DFT results

1. Mg2PN3 (Cmc21, no. 36), biaxially strained by +2% in the (100) plane: PET-MAD-S 1.6 (machine-learned potential) cell volume per atom 11.1 Å3/atom; vs experiment: unstrained Mg2PN3 (Cmc21): volume = 10.87 Å³/atom (diffraction)
2. ordered TiSi0.5Ge1.5 (C2, no. 5): WC electronic DOS in a window of about ±0.2 eV centered on the Fermi energy 0.367 states/eV per atom